According to rev-vdW-DF2//r2SCAN+rVV10, the reaction Si-H* + MoO2Cl2 → Si-MoO2Cl* + HCl (with one of its O inserted into a bond of the surface) on Si(100)-(2×1), with one H on each dimer atom (1.18 nm² cell) (remark: r2SCAN+rVV10 missed its lab check on barriers; a spin crossing wasn't calculated; a structure isn't fully relaxed; other bonds change too; the saddle may be that of another motion) has a transition-state energy (relative to the separated reactants) of 0.71 eV and a largest barrier from a minimum on the path itself of 1.19 eV. According to PBE0-D3(BJ), gaseous [MoEt5]2 (remark: a ground state's spin is unsure) has an energy of the broken-symmetry singlet relative to the triplet of -0.1 kJ/mol. At the r2SCAN ΔSCF on r2SCAN+rVV10 geometries level, an O atom (bonded to C and Ti; accepting an H bond from N; one of 4 alike) of intact adsorbed Ti(OiPr)4 on β-Si3N4(0001) with 6.0 NH2 and 6.0 NH per nm² (coverage 0.67 per nm²) (remark: not checked against measurements) shows a core-level O 1s binding-energy shift (relative to O bonded to C and Ti in gaseous Ti(OiPr)4) of -1.69 eV, an initial-state part of the O 1s shift (relative to O bonded to C and Ti in gaseous Ti(OiPr)4) of -0.79 eV and a final-state (screening) part of the O 1s shift (relative to O bonded to C and Ti in gaseous Ti(OiPr)4) of -0.90 eV. At the DFT-HSE06 level, an O atom (bonded to 2 Si at 1.61 to 1.65 Å with an angle of 138°; 3.4 Å from the defect's centre; 0.8 Å into the amorphous SiO2 from the Si/SiO2 interface at the channel's lower face) at a Si dangling bond (backed by three Si) (charge 0; spin moment 1 μB; 0.7 Å into the Si from the Si/SiO2 interface at the channel's lower face) in a stack of (001) silicon with Al2O3 over an interlayer of SiO2 (remark: one small model of the interface) shows an intrinsic-atomic-orbital (IAO) charge of O (ground state) of -0.89 e. According to HSE06 on r2SCAN geometries, the P-4m2 phase of Si3Ge with boron substituted for 2.08% of its silicon atoms (7.5×10²⁰ dopants per cm³) (ordered alloy, periodic array of neutral dopants, site beside 4 Si, at the undoped r2SCAN lattice, site symmetry -42m, no spin-orbit coupling) (remark: not checked against measurements; another form is close in energy, and other methods may prefer it) has a Fermi level below the valence band edge (undoped host with as many holes in rigid bands) of 0.277 eV and a density of states at the Fermi level (undoped host with as many holes in rigid bands) of 4.4e+21 per eV per cm³. According to r2SCAN+rVV10, F-substituted bixbyite In2O3(111) (initially bare, 5.1 O nm⁻² replaced, 2 F for each) (1.78 nm² supercell) (remark: a rebuilt layer, which a real surface needn't reach) has a shift of the vacuum level from the unmodified surface (against the potential deep in the slab) of 0.62 eV. At the scalar-relativistic MP2 level, the Ge–Hg pair (neutral atoms, isolated) (pair energy minus the sum of the isolated-atom energies, lowest state found) (remark: not checked against measurements) shows an interaction energy (0.9 Å apart) of 341.4 eV, an interaction energy (1 Å apart) of 215.0 eV, an interaction energy (1.1 Å apart) of 134.5 eV, an interaction energy (1.2 Å apart) of 84.58 eV, an interaction energy (1.3 Å apart) of 53.54 eV and an interaction energy (1.4 Å apart) of 34.00 eV. At the ωB97M-V without VV10//ωB97X-D3(BJ) level, gaseous SnMe3(OMe) (name: methoxotrimethyltin) shows a dipole moment of 2.00 D. According to r2SCAN+rVV10, Pca2₁ ZrO2 with Ca on 6.25% and W on 6.25% of the cation sites (fully relaxed, single Zr28Ca2W2O64 SQS) (remark: not checked against measurements) has a lattice constant a of 5.271 Å, a lattice constant b of 5.067 Å and a lattice constant c of 5.092 Å. According to ωB97X-D3(BJ), gaseous SnF4(NCMe)⁻ (doublet, in loosely held pieces, anion of: (acetonitrile)tetrafluorotin) has a Hirshfeld charge on the Sn atom of 0.51 e, a least positive Hirshfeld charge on one F atom of -0.37 e, a most positive Hirshfeld charge on one F atom of -0.34 e, a Hirshfeld spin population on the Sn atom of 0.61, a lowest Hirshfeld spin population on one F atom of 0.04 and a highest Hirshfeld spin population on one F atom of 0.15. According to rev-vdW-DF2, a layer of atomic chlorine adsorbed on silicon-terminated C49-TiSi2(021) (cell axes ordered a < c < b) (supercell area of 1.36 nm²) has a work function (7.4 per nm²) of 5.59 eV and a mean Bader charge per adsorbate (7.4 per nm²) of -0.70 e. At the ωB97M-V/SMD//B3LYP-D4 level, In–As bond cleavage in InCl2(H2O)-AsH2 (a cluster model of InAs) by HF in aqueous solution (3 added explicit waters, c(etchant) = 1 mol/L, via initial addition of the new group to the metal) (remark: this method missed its lab check; the vibrations don't confirm a saddle; includes the metal's uptake of water; the metal may hold too few waters) shows a Gibbs energy of the third transition state relative to the separated reactants (In-As breaks, 25 °C) of 36.4 kJ/mol. According to r2SCAN+rVV10, the reaction Si-O + HCl → Si-Cl + H-O of one molecule with one Si-O bond in SiO2 in the amorphous state (attack at the Si of one SiO4 unit, 1.61 Å bond taken as typical, leaving O shared by 2 Si with a bridging angle of 158°) (remark: a learned potential made the glass; rough, as the saddle's unstable mode wasn't resolved) has a zero-point correction to the transition-state energy (relative to the free gas and the empty glass) of 0.12 eV. According to HISS, an O_i center in alpha-Al2O3 in R-3c (M_tot = 2 μ_B at q = +2, M_tot = 1 μ_B at q = +1) (remark: the same atoms are lower as another defect; the spin is unsure; such values missed their lab check) has a vertical emission energy if radiative (electron capture at charge +2) of 6.99 eV and a vertical photoionization energy (hole release from charge +2) of 2.46 eV. At the r2SCAN+rVV10//rev-vdW-DF2 level, solid C13H36Si4 (SMILES C[Si](C)(C)C([Si](C)(C)C)([Si](C)(C)C)[Si](C)(C)C) (molecular solid, space group P213, 4 formula units in the primitive cell) (remark: the same calculation in rev-vdW-DF2 missed its lab check on differences between like compounds; melting and decomposition are ignored) shows a log10 of the vapor pressure in Pa (25 °C) of -2.6, a log10 of the vapor pressure in Pa (75 °C) of 0.0, a log10 of the vapor pressure in Pa (125 °C) of 1.9, a log10 of the vapor pressure in Pa (175 °C) of 3.4 and a sublimation temperature at a vapor pressure of 1 Torr of 404 K. At the RPBE//rev-vdW-DF2 level, a layer of adsorbed NO on N-terminated ε-TaN(10-11) (supercell area of 1.12 nm²) (remark: not checked against measurements; the surface itself rearranges; at best metastable in rev-vdW-DF2) shows a mean adsorption energy per adsorbate (negative if bound) (6.3 per nm²) of -2.13 eV. At the DFT-HSE06 level, a Fe_Ti center in anatase (TiO2) (ground-state configuration in each charge state) (remark: not checked against measurements) shows a relaxation volume (charge -1, Fermi level at the valence band top) of 1.9 Å³ and a relaxation volume (charge -1, Fermi level at the conduction band bottom) of 2.1 Å³. At the DFT-r2SCAN level, an O atom (bonded to 2 Ga and 1 Zn; 2.16 Å from the defect) at interstitial H (charge +1; as a hydroxyl; nearest metals Ga at 2.4 Å, Ga at 2.5 Å, Ga at 2.5 Å, Ga at 2.6 Å and Zn at 2.8 Å) in InGaZnO4 (amorphous, low density, 5.24 g/cm³) (remark: such values missed their lab check; a learned potential made the glass) shows a quadrupole coupling C_Q of ¹⁷O of 4.77 MHz and a field-gradient asymmetry η of 0.68. At the r2SCAN+rVV10 level, tetragonal (P42/nmc) HfO2 with Er on 6.25% of the cation sites and compensating vacancies on 1.56% of the O sites (clamped to the polar phase's (001) plane at -2% biaxial strain, in its own lowest orientation, one quasi-random Hf30Er2O63 cell) (remark: not checked against measurements) shows a mean optical permittivity of 4.74. According to DFT-HSE06, an Os_C center in cubic C in Fd-3m (M_tot = 1 μ_B at q = +1, M_tot = 0 μ_B at q = 0) (remark: such energies were too low in their lab check) has a vertical emission energy if radiative (electron capture at charge +1) of 4.82 eV, a vertical photoionization energy (electron release from charge 0) of 4.92 eV, a vertical emission energy if radiative (hole capture at charge 0) of 0.38 eV and a vertical photoionization energy (hole release from charge +1) of 0.47 eV. According to rev-vdW-DF2, CH3I adsorbed on the Al/Co-terminated CoAl(110) surface (remark: this method missed its lab check) has an adsorption energy (negative if bound) of -1.02 eV and a formation energy (against CH4(g), HI(g) and H2(g)) of -0.37 eV. At the DFT (LDA) level, polar orthorhombic (Pca21) Hf0.25Zr0.75O2 with Ca on 3.12% of the cation sites and compensating vacancies on 1.56% of the O sites (stress-free, one quasi-random Zr24Hf7CaO63 cell) (remark: not checked against measurements) shows a mean optical permittivity of 5.35. At the r2SCAN+rVV10 level, the reaction Ca-O + H2O → Ca-OH + H-O of one molecule with one Ca-O bond in CaMgSi2O6 in the amorphous state (mean value for 2 representative bonds) (remark: barely checked against measurements; a learned potential made the glass; probably about 0.2 eV too low, to judge by coupled cluster on molecules; the search is unsure in glasses with a metal; many such bonds gave no path; the molecule may have easier ways to react; at some sites the attacked bond doesn't fully break) shows a transition-state energy (relative to the free gas and the empty glass) of 1.06 eV. At the DFT-r2SCAN level, an In atom (bonded to 6 O; to 5 O without the defect; 3.03 Å from the defect) at interstitial H (charge -1; as a hydroxyl; nearest metals Ga at 2.4 Å, In at 2.7 Å, In at 2.7 Å, In at 2.8 Å and In at 2.8 Å) in amorphous In-Ga-Zn-O (In:Ga:Zn = 2:1:1) (remark: not checked against measurements; a learned potential made the glass; metals trap two of the electrons, and in HSE06 such forms are almost never as stable as charge +1; without the cell's charged background, about 0.2 eV higher per unit of positive charge; with the core hole its sign may differ) shows an initial-state In 1s binding-energy shift (relative to its element's mean in the defect-free film) of -0.33 eV and an initial-state In 1s binding-energy shift (relative to the same atom without the defect) of -0.47 eV. According to DFT-r2SCAN, substitutional Os on the Si sublattice paired with a single Si vacancy in cubic OsSi in Pm-3m (remark: not checked against measurements; uses lower magnetic states in which it wasn't relaxed) has a migration volume of 1.9 Å³, a Vineyard attempt frequency of 12 THz and a magnitude of the saddle's imaginary frequency of 3.3 THz. According to HISS, a Rh_Hf center in monoclinic HfO2 (spin state with total moment 1 μB for defect charge -2 and 0 μB for defect charge -3, metastable form of the defect at charge -2) (remark: the host also self-traps holes; such values missed their lab check) has an emission width at 0 K (hole capture at charge -3) of 0.50 eV. According to DFT-HSE06, a Ta_B center in hexagonal BN has a distance from the Ta atom to its nearest neighbour, N (charge -1) of 1.96 Å, a displacement of the Ta atom from the lattice site (charge -1) of 1.32 Å, a distance from the Ta atom to its nearest neighbour, N (charge -2) of 2.01 Å and a displacement of the Ta atom from the lattice site (charge -2) of 1.42 Å. According to B2GP-PLYP-D3(BJ)//ωB97X-D3(BJ), OsI2 → OsI + I (gas phase) (remark: not checked against measurements; includes a large, rough spin-orbit shift) has a bond dissociation energy at 0 K of 3.08 eV. According to r2SCAN-D4//ωB97X-D3(BJ), gaseous Fe(CO)3(NH3)⁻ (doublet, anion of: amminetricarbonyliron) has an electronic energy of the quartet relative to the doublet of 0.56 eV. In the lab, Zr5Al4 (P63/mcm) shows a formation enthalpy of -468 kJ/mol (Knudsen effusion). According to RPBE//rev-vdW-DF2, Zr5Al4 in P63/mcm has an energy of formation of -0.4 eV/atom. At the DFT-PBEsol level, F segregant at the N-terminated Mo(110)/WC-type TaN(0001) coincidence interface (areal solute density 1/1.05 nm⁻², commensurate 15:14 surface cells, θ = 0.4°, ε(TaN) = 1.4%, -0.7%) (remark: the same calculation in r2SCAN missed its lab check; an idealized interface, with no sites tried inside the TaN; the fracture surfaces are metastable) shows a Rice-Wang change in the work of separation per solute atom (negative if embrittling) (solute on the Mo fracture surface) of -3.99 eV. At the ωB97M-V/SMD//B3LYP-D4 level, B–O bond scission by HF(aq) in the B(OH)F-OSi(OH)3 cluster model of borosilicate glass (3 additional explicit water molecules, 1 M etchant, associative mechanism) (remark: this method missed its lab check) shows a Gibbs energy barrier at 25 °C (largest rise from the reactants or any minimum reached first, even off the path) of 44.9 kJ/mol and a log10 of the Eyring rate per bond in s⁻¹ (25 °C, 1 mol/L of etchant) of 4.9.